{"compound": "Ba2SrY4O9", "space_group": "R3", "method": "DD-RSH-CAM", "calculated bandgap [eV]": 6.43}
{"compound": "CaSiPAs", "space_group": "I212121", "method": "HSE06 hybrid DFT", "calculated bandgap [eV]": 1.82}
{"compound": "Ca4H7F", "space_group": "P-43m", "method": "r2SCAN meta-GGA", "calculated bandgap [eV]": 1.55}
{"compound": "Hf2VW", "space_group": "Fm-3m", "system": "keeping the Nb2VW lattice", "method": "PBEsol+DMFT", "calculated bandgap [eV]": 0.00}
{"compound": "W3Te4", "space_group": "P63/m", "system": "+3% strain along the [1-100] axis, no transverse cell relaxation", "method": "DFT (PBEsol)", "calculated bandgap [eV]": 0.00}
{"compound": "BaBiO2Cl", "space_group": "I4mm", "method": "r2SCAN meta-GGA", "calculated bandgap [eV]": 2.18, "measured": "BaBiO2Cl (Cmcm): band gap 3.71 eV (powder, UV-vis diffuse reflectance)"}
{"compound": "Mg2PtSi", "space_group": "P63/mmc", "system": "keeping the Mg2PtAl lattice", "method": "HISS", "calculated bandgap [eV]": 0.00}
{"compound": "Cd3In2GaBi3S3", "space_group": "Cm", "system": "keeping the Cd3In2GaSb3S3 lattice", "method": "HSE06 hybrid DFT", "calculated bandgap [eV]": 0.00}
{"compound": "Mn3Rh", "space_group": "Pm-3m", "system": "(001) plane strained biaxially by +0.75%", "method": "LDA (VWN)", "calculated bandgap [eV]": 0.00}
{"compound": "VHfS4", "space_group": "P-6m2", "method": "PBEsol+DMFT", "calculated bandgap [eV]": 0.00}
{"compound": "Rb2CdFCl3", "space_group": "Immm", "method": "DFT (PBEsol)", "calculated bandgap [eV]": 3.41}
{"compound": "B8 BaO", "system": "(11-20) plane strained biaxially by -1%", "method": "sX-LDA", "calculated bandgap [eV]": 3.54, "measured": "unstrained BaO (Fm-3m): band gap 3.95 eV"}
{"compound": "CaAl3", "space_group": "Fm-3m", "method": "DFT-LDA", "calculated bandgap [eV]": 0.00}
{"compound": "Ga5As4P", "space_group": "Imm2", "method": "r2SCAN+D3(BJ)", "calculated bandgap [eV]": 1.31, "measured": "GaP0.2As0.8 (alloy, F-43m): band gap 1.67 eV (polycrystal, 1e+17 carriers per cm³, 300 K, direct, electroreflectance)"}
{"compound": "Pd3Ga2B", "space_group": "Pmm2", "method": "DFT (PBEsol)", "calculated bandgap [eV]": 0.00}
{"compound": "Mo2O3", "space_group": "R-3c", "method": "DFT-LDA", "calculated bandgap [eV]": 0.00}
{"compound": "Ta4Nb5", "space_group": "P-3m1", "system": "keeping the Ta4W5 lattice", "method": "DFT (PBEsol)", "calculated bandgap [eV]": 0.00}
{"compound": "PdCuGa2", "space_group": "P4/mmm", "system": "keeping the PdCuAl2 lattice", "method": "optB88-vdW", "calculated bandgap [eV]": 0.00}
{"compound": "Hf2Se", "space_group": "P63/mmc", "method": "MS-PBEl", "calculated bandgap [eV]": 0.00}
{"compound": "MoW3Te8", "space_group": "P-6m2", "method": "HSE06 hybrid DFT", "calculated bandgap [eV]": 1.41}
{"compound": "CdHg3Te2Se2", "space_group": "C2", "method": "HSE06 hybrid DFT", "calculated bandgap [eV]": 0.21}
{"compound": "AgAuSn2", "space_group": "P4/mmm", "method": "HSEsol", "calculated bandgap [eV]": 0.00}
{"compound": "RhCoPd2As2", "space_group": "P-4m2", "method": "r2SCAN meta-GGA", "calculated bandgap [eV]": 0.00}
{"compound": "ZnSn", "space_group": "Pm-3m", "method": "HSE06 hybrid DFT", "calculated bandgap [eV]": 0.00}